formula	symmetry	system	method	remark	highest Γ-point phonon frequency [1/cm]	experiment
lonsdaleite Si	-	-	DFT (LDA)	without LO-TO splitting	516	highest zone-centre phonon 516 cm⁻¹ (4-layer polytype, powder, Raman at room temperature)
monoclinic V3Si5Ge	C2, monoclinic	-	PET-MAD-S 1.6 (machine-learned potential)	without LO-TO splitting	432	-
trigonal TiMoCo8Al2	P3m1, trigonal	-	DFT-PBEsol	without LO-TO splitting	412	-
tetragonal TaWNb2Si4As4	I4mm, tetragonal	-	PET-OMat-S (machine-learned potential)	without LO-TO splitting	460	-
cubic LaSn	Pm-3m, cubic	-	WC	without LO-TO splitting	109	-
wurtzite ZnS	-	-	AM05	without LO-TO splitting	334	ZnS (F-43m): highest zone-centre phonon 277.5 cm⁻¹ (16 K, Raman scattering)
hexagonal SrPdAl	P-62m, hexagonal	-	DFT-PBEsol	without LO-TO splitting	286	-
monoclinic Rh6NiCu	C2/m, monoclinic	-	DFT-PBEsol	without LO-TO splitting	255	-
rhombohedral Pb2Zn2STe3	R3m, rhombohedral	-	PET-OMAD-S (machine-learned potential)	without LO-TO splitting	204	-
Ta3Mo5	R32	-	EAM (force field)	without LO-TO splitting	283	-
rhombohedral ZnPb4Se5	R-3m, rhombohedral	-	GFN1-xTB (tight binding)	without LO-TO splitting	189	-
orthorhombic Ti2VSn	Cmcm, orthorhombic	-	MACE-MPA-0 (machine-learned potential)	without LO-TO splitting	229	-
Li3BiSe4	Cmmm	-	PET-OMAD-S (machine-learned potential)	without LO-TO splitting	314	-
hexagonal CsTaCl3	P63/mmc, hexagonal	-	MACE-MPA-0 (machine-learned potential)	without LO-TO splitting	265	-
tetragonal LiLa2AgO2Se2	P-4m2, tetragonal	-	MACE-MPA-0 (machine-learned potential)	without LO-TO splitting	450	-
triclinic C3H20Cl2N2O5Pt	P-1, triclinic	at 1 GPa	r2SCAN+D3(BJ)	without LO-TO splitting	3779	-
Ge2SeTe	-	sheet	PET-OMAD-S (machine-learned potential)	without LO-TO splitting	218	-
tetragonal LaNb2Al4	I4/mmm, tetragonal	-	DFT-r2SCAN	without LO-TO splitting	339	-
monoclinic Al2Zr2Se3S3	Pm, monoclinic	-	DFT-PBEsol	without LO-TO splitting	363	-
trigonal RbMnBiCl6	P312, trigonal	-	PET-OMat-S (machine-learned potential)	without LO-TO splitting	244	-
tetragonal Cd4SSe2Te	I-42m, tetragonal	-	AM05	without LO-TO splitting	277	-
Mg2Hg2S3Se	Cmm2	-	MACE-MPA-0 (machine-learned potential)	without LO-TO splitting	304	-
cubic Mo7Ni	Im-3m, cubic	-	PET-OMat-S (machine-learned potential)	without LO-TO splitting	262	-
Rh4NiCu	P3m1	-	PET-OMat-S (machine-learned potential)	without LO-TO splitting	254	-